Formula  Space group  Case  Functional  Calculated band gap [eV]  measured
tetragonal Zr3Se2  No. 139  -  GGA-PBEsol  0.00  -
Ba2MoWO6  Fm-3m  -  r2SCAN-L  0.00  -
BaCo2Si2  I4/mmm  (100) surface, 7.8 Å film  HSE06  0.00  -
tetragonal ZnSnBi2(110) surface  No. 122  9.1 Å thick layer  SG4  0.00  -
monoclinic Rh2CoSe6  No. 12  -  HSE06  0.00  -
orthorhombic KCd2F5(100) surface  No. 71  5.2 Å thick layer  HSE06  4.81  -
BaSrCa2Sb2O  Imm2  -  DD-PBE0  1.42  -
tetragonal Sc2AgGa(110) surface  No. 123  7.0 Å thick layer  SOGGA  0.00  -
Ti6Bi2P  P-62m  -  HSEsol+SOC  0.00  -
CdZnSe2  Pmn21  (100) surface, 8.2 Å film  HSE06  2.71  bulk CdZnSe2 (alloy, F-43m): band gap = 2.1 eV (experimental value quoted from Adachi's 2009 compilation)
Mg2RuGa  P63/mmc  (10-10) surface, 7.5 Å film  r²SCAN  0.00  -
hexagonal Ni2SnSb  No. 187  -  r2SCAN+rVV10  0.00  -